With SevenNet-0 (machine-learned potential), we obtain for Y2TaN3O (Immm) a mean atomic volume of 13.8 A^3/atom.
Calculations on monoclinic C6N12O16 (No. 14) (at a pressure of 1 GPa) with r²SCAN+D3(BJ) yield a mean atomic volume of 11.0 A^3/atom. Experiment gives C6N12O16 (P21/c) at ambient pressure a volume of 12.14 Å³/atom (298 K, diffraction).
With DFT-PBEsol, we obtain for monoclinic Nb2GaAlO8 (No. 8) a mean atomic volume of 12.1 A^3/atom.
Calculations on triclinic Al2La2SrGe4 (No. 2) (P-1 site ordering) with PET-MAD-S 1.6 (machine-learned potential) yield a mean atomic volume of 23.5 A^3/atom.
With DFT-PBEsol, we obtain for tetragonal AuNi2Pd9 (No. 123) (at a pressure of 3 GPa) a mean atomic volume of 13.9 A^3/atom.
With DFT-PBEsol, we obtain for CaRhCoP2 (I-4m2) (-0.75% biaxial strain in the (100) plane) a mean atomic volume of 14.3 A^3/atom.
With PET-MAD-S 1.6 (machine-learned potential), we obtain for orthorhombic PdRu3Sc4 (No. 65) a mean atomic volume of 16.6 A^3/atom.
With DFT-r2SCAN, we obtain for hexagonal Bi2Sc6P (No. 189) a mean atomic volume of 22.5 A^3/atom.
Calculations on hexagonal FeTiSb (No. 186) with DFT-PBEsol yield a mean atomic volume of 16.1 A^3/atom.
With vdW-DF2, we obtain for Cu4LiAl (C2/m) (-1% uniaxial strain along [001]) a mean atomic volume of 13.5 A^3/atom.
Calculations on monoclinic Mo3S4Se2 (No. 8) (at a pressure of 4 GPa) with rev-vdW-DF2 yield a mean atomic volume of 17.4 A^3/atom.
Calculations on orthorhombic FeK2Se2 (No. 72) with DFT-PBEsol yield a mean atomic volume of 28.0 A^3/atom.
With DFT-PBEsol, we obtain for OsSbP (Pmn21) a mean atomic volume of 17.8 A^3/atom.
Calculations on CuCd2AlTe4 (I-42m) with DFT-r2SCAN yield a mean atomic volume of 31.1 A^3/atom.
With PET-OMat-S (machine-learned potential), we obtain for monoclinic Ti2CoS4 (No. 12) (at a pressure of 4 GPa) a mean atomic volume of 15.0 A^3/atom.
With HSE06+D3, we obtain for CdPbO2 (Pmm2) (at 8 GPa) a mean atomic volume of 14.5 A^3/atom.